{"formula": "ordered Ga₀.₇₅Al₀.₂₅P₀.₅As₀.₅", "sg": "Pm, no. 6", "case": "neutral Al on the Ga site (Al_Ga) (site 2 of 3), supercell size: 32 atoms", "xc": "HSE06 hybrid DFT", "calculated widest gap near the Fermi level [eV]": 2.125, "calculated gap between filled and empty levels [eV]": 2.125}
{"formula": "MgO2", "sg": "Pa-3", "case": "Al substituting for Mg, 1 in 16", "xc": "HSE06 hybrid DFT", "remark": "doubtful: the run may have ended in a false, metastable or unconverged electronic or spin state", "calculated widest gap near the Fermi level [eV]": 4.675, "calculated gap between filled and empty levels [eV]": 0.000, "experimental value": "MgO2 (Pa-3): optical gap 4.41 eV (nanostructure, UV-Vis absorption)"}
{"formula": "MgZnGa4O8", "sg": "C2/m", "case": "neutral Ga vacancy (6-fold site), 28-atom cell", "xc": "DFT (PBEsol)", "calculated widest gap near the Fermi level [eV]": 1.976, "calculated gap between filled and empty levels [eV]": 0.000, "experimental value": "undoped Zn0.5Mg0.5Ga2O4 (alloy, spinel, Fd-3m): optical gap 4.75 eV (single crystal, 298 K, direct, from α² extrapolation, optical absorption)"}
{"formula": "CsAcTe₂", "sg": "R3̄m, no. 166", "case": "Sb substituting for Te (Sb_Te), doped with 12.5% antimony", "xc": "r2SCAN meta-GGA", "remark": "doubtful: the cells may be in different spin or electronic states, so their differences needn't come from the stated change", "calculated widest gap near the Fermi level [eV]": 1.534, "calculated gap between filled and empty levels [eV]": 0.000}
{"formula": "InGaPAs", "sg": "Pmm2", "xc": "r²SCAN+D3(BJ)", "calculated widest gap near the Fermi level [eV]": 0.877, "calculated gap between filled and empty levels [eV]": 0.877}
{"formula": "Li₂HfTeO₆", "sg": "R3, no. 146", "case": "neutral Hf-site vacancy (V_Hf), supercell size: 70 atoms", "xc": "SCAN+rVV10", "calculated widest gap near the Fermi level [eV]": 2.560, "calculated gap between filled and empty levels [eV]": 0.000, "experimental value": "undoped Li2HfTeO6 (R3): band gap 3.98 eV (powder)"}
{"formula": "InGaO₃ II", "case": "Sc substituting for Ga (Sc_Ga), substitution level 1/6", "xc": "HSE06 hybrid DFT", "calculated widest gap near the Fermi level [eV]": 3.517, "calculated gap between filled and empty levels [eV]": 3.517, "experimental value": "undoped InGaO3 (β-Ga2O3 type, C2/m): band gap 3.3 eV (approximate)"}
{"formula": "CuBC₄N₄", "sg": "P4̄3m, no. 215", "case": "Co substituting for B (Co_B), substitution level 1/4", "xc": "HSE06 hybrid DFT", "calculated widest gap near the Fermi level [eV]": 1.988, "calculated gap between filled and empty levels [eV]": 1.351, "net spin moment of the cell [μB]": 2, "largest spin moment on one atom [μB]": 1.709}